DFT results

When a thin (11-20)-oriented layer of magnesium selenide (approx. thickness 8 Å, S instead of the outermost Se) is calculated with DFT-r2SCAN, the computed smallest direct gap is 3.742 eV.
We ran DFT-PBE on the (1 0 0) Al3 Ni1 Ru2 surface in Cmmm, No. 65 (t_film = 8.2 Å) and found that its density of states within about 0.2 eV of the Fermi level is 0.625 states/eV per atom.
We ran DFT-r2SCAN on LiSe in P63/mmc and found that its density is 3.694 g/cm³, its mean distance to the nearest neighbour is 2.581 Å, its lattice constant a is 4.181 Å, its lattice constant c is 10.20 Å and its mean distance from Se to its nearest neighbour is 2.432 Å.
We ran DFT-PBEsol on the (1 0 0) Co1 Si1 V1 surface in Pnma, No. 62 (t_film = 11.9 Å) (remark: doubtful: it includes the strain energy of another functional's geometry) and found that its surface energy is 3.53 J/m2.
When Mg3 Te8 Zn5 in Pmm2, No. 25 is calculated with DFT-PBEsol, the lattice constant a is 4.371 Å, the lattice constant b is 17.53 Å and the lattice constant c is 6.239 Å.
When Nb1 O8 Ta1 Y2 in P2, No. 3 is calculated with MACE-MPA-0 (machine-learned potential), the volume is 12.7 Å³/atom.
When Zn replacing Si (next to 2 Ge and 6 Ni) in Ge1 Ni4 Si3 in Pm, No. 6 (8.33% Zn substitution) is calculated with LAK, the density of states within about 0.4 eV of the Fermi level is 0.257 states/eV per atom.
We ran DFT-PBE on the (10-10) surface of HfSi in P63/mmc (6.5 Å film) and found that its computed band gap is 0.00 eV.
We ran DFT-PBEsol on O replacing N (site 1 of 4) in Al1 In3 N4 in R3m, No. 160 (1/16 substitution) and found that its lattice constant a is 3.414 Å, its lattice constant c is 33.83 Å, its mean distance from the doped site to its 4 nearest neighbours is 2.185 Å and its change in volume per atom is 0.647 %.
We ran DFT-PBEsol on As substituting for Si in Mn4Si3Ge in R3 (8.33% As) (remark: doubtful: the average over energy may be far from the value at the Fermi level itself, and can even change the other way) and found that its spin polarisation near the Fermi level is -21.57 %.
When B2 NiMn in Pm-3m is calculated with DFT-PBEsol, the volume is 11.8 Å³/atom. When it is measured, the volume is 13.23 Å³/atom (diffraction).
When the (0001) α-quartz germanium dioxide surface in P3221, No. 154 (t_film = 5.7 Å) is calculated with DFT-PBE, the surface energy is 1.52 J/m2.
We ran PET-MAD-S 1.6 (machine-learned potential) on Zn2CdF2Br4 in I4/mmm and found that its volume is 24.5 Å³/atom.
When the (1 0 0) B1 Ga1 P2 surface in P-4m2, No. 115 (t_film = 15.8 Å) is calculated with DFT-PBE, the mean distance to the nearest neighbour is 2.119 Å, the distance between the film's outermost nuclei is 15.09 Å and the shortest distance between two atoms is 1.897 Å.
When chalcopyrite silver gallium selenide is calculated with DFT (LDA), the volume is 23.8 Å³/atom. In the lab, AgGaSe2 (I-42d) shows a volume of 24.26 Å³/atom (diffraction).
We ran MACE-MPA-0 (machine-learned potential) on the (010) surface of Zr2NbMoC4 in C2/m (6.4 Å film) and found that its surface energy is 2.64 J/m2.
When Si replacing Sb in pyrargyrite silver thioantimonite (1/4 substitution) is calculated with DFT-PBEsol (remark: doubtful: the moment doesn't fit the electron count, so bands are partly filled on this k-mesh), the net spin moment of the cell is 0.775 μB and the largest spin moment on one atom is 0.093 μB.
When the (11-20) Pd1 Pt1 Te2 surface in P-3m1, No. 164 (t_film = 4.2 Å) is calculated with PET-OMAD-S (machine-learned potential), the surface energy is 0.53 J/m2.
We ran PBEsol+D3(BJ) on an isolated sheet of As1 O4 Sb1 in P21/m, No. 11 (2-layer) and found that its computed smallest direct gap is 3.464 eV.
We ran DFT-r2SCAN on Al1 N4 Ti2 Y1 in P-42m, No. 111 and found that its computed band gap is 0.00 eV.
We ran MACE-MPA-0 (machine-learned potential) on a neutral C-on-Si antisite (next to 2 C) in Si3C in P-4m2 (under +1.2% of biaxial strain in the (001) plane, 32-atom cell, C-rich) and found that its defect formation energy is 2.47 eV.
We ran DFT-PBEsol on the (11-20) Ca2 Se1 Te1 surface in R3m, No. 160 (t_film = 4.7 Å) and found that its electron affinity is 2.88 eV.
When 4H-BaSrMn2O6 is calculated with DFT-PBE (remark: not the ground state), the largest spin moment on one atom is 2.688 μB.
When As replacing Ge in Al2 Ge1 Si1 Y2 in C2/m, No. 12 (25% As substitution) is calculated with DFT-PBE, the density of states within about 0.4 eV of the Fermi level is 0.303 states/eV per atom.